Formula; Symmetry; Case; lab value; Theory; Remark; Result
tetragonal TaSn₂; No. 140; -; -; vdW-DF3-opt2; -; energy of formation -0.01 eV per atom
tetragonal BaSr₂Zn; No. 139; -; -; HSE06; -; density of states within about 0.2 eV of the Fermi level 0.872 states/eV per atom
monoclinic ordered In₀.₂₅Al₀.₇₅Sb₀.₂₅As₀.₇₅; No. 6; -; -; r2SCAN; -; energy of formation -0.46 eV per atom
rhombohedral LaAlO₃; No. 167; +2.4% biaxial strain in the (10-10) plane; unstrained LaAlO3 (R-3c): band gap 5.6 eV (single crystal, optical measurement); HSE06; -; calculated smallest direct gap 5.101 eV
SrAg2GaAl; Imm2; on the lattice of SrAg2GaSn; -; PBEsol; -; resistivity at 300 K 34.0 μΩ cm
monoclinic ordered Cs₀.₅Rb₀.₅InCl₃; No. 8; -; -; r2SCAN; -; "shear modulus (Hill average) 4.13 GPa; Young's modulus (Hill average) 10.63 GPa; Poisson's ratio (Hill average) 0.285; longitudinal speed of sound in a polycrystal 2.161 km/s; transverse speed of sound in a polycrystal 1.184 km/s"
trigonal BaGe₂Te₃; No. 164; -; -; r2SCAN; -; lowest optical phonon at the zone centre (negative if imaginary) -74.24 cm⁻¹
TiCu4ZnAl2; P4/mmm; -; -; HSE06; -; density of states within about 0.2 eV of the Fermi level 0.318 states/eV per atom
rhombohedral WTiS₂Se₂; No. 160; on the lattice of WSnS2Se2; -; r2SCAN; -; calculated band gap 0.00 eV
tetragonal Ga₇As₆P; No. 119; -; -; PET-MAD-S 1.6+D3(BJ) (machine-learned potential); -; energy of formation -0.45 eV per atom
tetragonal TiMoCu; No. 129; -0.75% biaxial strain in the (100) plane; -; r2SCAN; -; "electron-phonon coupling constant λ 0.261; electrons' mean free path at 300 K 10.07 nm"
CaCu2SiS4; I-42m; +0.8% uniaxial strain along [100]; -; PBEsol; -; calculated smallest direct gap 1.913 eV
tetragonal K₅AuO₂S; No. 123; -; -; DD-RSH-CAM; -; calculated band gap 4.48 eV
rhombohedral Mg₂CdHg₄Te₇; No. 160; -; -; r2SCAN; -; energy of formation -0.49 eV per atom
trigonal Pt₃AuInSn; No. 156; -; -; SevenNet-l3i5 (machine-learned potential); without LO-TO splitting; top optical phonon 155 cm⁻¹
trigonal ordered In₁.₅Ga₀.₅BAs₃; No. 156; -; -; r2SCAN; -; "density 5.452 g/cm³; mean distance to the nearest neighbour 2.351 Å; lattice constant a 3.963 Å; lattice constant c 19.83 Å; mean distance from the B site to its 4 nearest neighbours 2.294 Å"
tetragonal SrRuP; No. 129; -; -; HSE06; doubtful: it includes the strain energy of another functional's geometry; energy of formation -0.98 eV per atom
rhombohedral ordered In₀.₄Al₀.₆As₀.₆Sb₀.₄; No. 160; -; -; HISS+SOC; -; calculated band gap 0.28 eV
trigonal BaCo₂F₆; No. 162; +2.4% uniaxial strain along [11-20]; -; r²SCAN0; -; calculated band gap 6.41 eV
rhombohedral SrNiZn₂; No. 160; -; -; rev-vdW-DF2+SOC; -; density of states within about 0.2 eV of the Fermi level 0.557 states/eV per atom
rhombohedral ordered Cd₀.₅Hg₀.₅Te; No. 160; -; -; HSE06; -; calculated smallest direct gap 0.519 eV
MnP-type NiGe; -; -2% biaxial strain in the (001) plane; -; PBEsol; without LO-TO splitting; top optical phonon 292 cm⁻¹
tetragonal ZrWIr₆; No. 123; -; -; r²SCAN+rVV10; -; density of states within about 0.2 eV of the Fermi level 0.344 states/eV per atom
monoclinic NiC₂N₂Se₂; No. 12; -; -; AM05+U+SOC; doubtful; mean electron mass 1.33 electron masses
tetragonal CsClF; No. 139; -; -; PET-MAD-S 1.6 (machine-learned potential); -; volume 28.8 Å³ per atom
ε-Ti₂N; -; -; -; BLYP; -; density of states within about 0.2 eV of the Fermi level 0.504 states/eV per atom
monoclinic Ca₂CdIBr₅; No. 8; -; -; r²SCAN+D3(BJ); -; "density 4.063 g/cm³; mean distance to the nearest neighbour 2.866 Å; lattice constant a 14.62 Å; lattice constant b 4.185 Å; lattice constant c 9.858 Å; β of the conventional cell 103.1 °"
Zr4Sc2C3; C2/m; -; -; LDA; -; energy of formation -0.62 eV per atom
tetragonal Zr₄RhIn; No. 123; -; -; vdW-DF3-opt2; -; volume 20.8 Å³ per atom
tetragonal SrNiRuGe₂; No. 119; +1.5% biaxial strain in the (001) plane; -; r2SCAN; -; strain normal to the (001) plane -1.948 %
Sr2La2O2Te3; C2/m; -; -; r2SCAN; -; energy of formation -2.52 eV per atom
rhombohedral CsInBr₂; No. 166; +2.25% biaxial strain in the (0001) plane; -; r2SCAN; -; "lowest optical phonon at the zone centre (negative if imaginary) 16.02 cm⁻¹; mean electronic relative permittivity 3.420; long-wavelength refractive index (mean over directions) 1.849; birefringence (extraordinary less ordinary index) -0.113"